{"compound": "tetragonal CsKNa2Hg4P4", "space_group": "I4mm", "method": "r²SCAN", "remark": "doubtful", "unit cell dimension c [Å]": 16.45}
{"compound": "tetragonal Cd5S4Se", "space_group": "I4/m", "system": "-2% uniaxial strain along [001]", "method": "GGA-PBEsol", "R(589 nm) [%]": 32.18, "RI at 589 nm": 3.610, "optical extinction coefficient at a wavelength of 589 nm": 0.195, "RI at 193 nm": 1.426, "optical extinction coefficient at a wavelength of 193 nm": 2.018}
{"compound": "C15 ZrCo2", "space_group": "Fd-3m", "method": "BLYP", "mean density of states in a window of roughly ±0.2 eV centred on EF [states/eV per atom]": 1.237}
{"compound": "tetragonal AgGaTe2 (silver gallium telluride)", "space_group": "I-42d", "method": "CAM-B3LYP", "calculated band gap [eV]": 3.45, "observed": "band gap 1.15 eV"}
{"compound": "tetragonal CTe2", "space_group": "P42/mnm", "method": "rVV10", "direction-averaged hole mass mh (harmonic mean) [m₀]": 0.439}
{"compound": "tetragonal Tl2MgCl2I2", "space_group": "I4/mmm", "system": "at 1.5 GPa", "method": "HSE", "bulk modulus B0 [GPa]": 29}
{"compound": "hexagonal TlBr2I", "space_group": "P63/mmc", "method": "r²SCAN", "electron effective mass [m₀]": 0.85}
{"compound": "monoclinic HfNb2MoC4 (hafnium niobium molybdenum carbide)", "space_group": "C2/m", "system": "+1.5% uniaxial strain along [001], other dimensions held", "method": "vdW-DF-C09", "mean density of states in a window of roughly ±0.2 eV centred on EF [states/eV per atom]": 0.425, "E(ε) − E(0) [meV per atom]": 3.992, "stress along the uniaxial loading direction (positive for tension) [GPa]": 7.388}